| formula | space group | system | expt. | theory | remark | result |
|---|---|---|---|---|---|---|
| Sc3V3N8 | P-6 | - | - | DFT (PBE) | doubtful | electron band mass 1.97 m_0 |
| BSb | P6$_{3}$/mmc | - | - | rev-vdW-DF2 | - | mean atomic volume 23.2 Å³ per atom |
| rhombohedral LaAlO$_{3}$ | - | - | band gap = 5.6 eV (single crystal, optical measurement) | HSE06 hybrid DFT | - | calculated min. direct gap 5.586 eV |
| Dy$_{3}$Tb$_{5}$FeAl$_{3}$ | P6$_{3}$mc | - | - | DFT (PBE) | - | mean atomic volume 25.8 Å³ per atom |
| Al$_{4}$Sb$_{3}$P | P$\bar{4}$3m | uniaxial [111] strain of +3%, laterally clamped | - | WC | - | directionally averaged hole effective mass (harmonic mean) 0.181 m_0; E$_{strain}$ 8.536 meV per atom; σ$_{uniaxial}$ (tensile > 0) 3.280 GPa |
| Ag3As | P63cm | +4.5% biaxial strain in the (0001) plane, other dimensions held | - | DFT (PBEsol) | - | average nearest-neighbor distance 2.719 Å; smallest first-neighbour distance of arsenic 2.685 Å; d$_{max}$ from As to its first coordination shell 3.439 Å |
| purple plague (AuAl$_{2}$) | Fm$\bar{3}$m | - | - | r2SCAN+D4 | - | density of states N(E) averaged over approximately E$_{F}$ ± 0.2 eV 0.293 states/eV per atom; average Fermi velocity 11.26 10⁵ m/s; arithmetic mean of the Voigt and Reuss shear moduli 45.96 GPa; VRH-averaged elastic modulus E 122.6 GPa; C11 165.7 GPa; C12 101.2 GPa |
| K$_{2}$Na$_{3}$F$_{5}$ | I4/mmm | - | - | DFT (PBEsol) | - | crystal density 2.632 g/cm³; average nearest-neighbor distance 2.324 Å; cell length a 3.541 Å; cell length c 24.38 Å; average F-site bond length (6 nearest neighbors) 2.482 Å |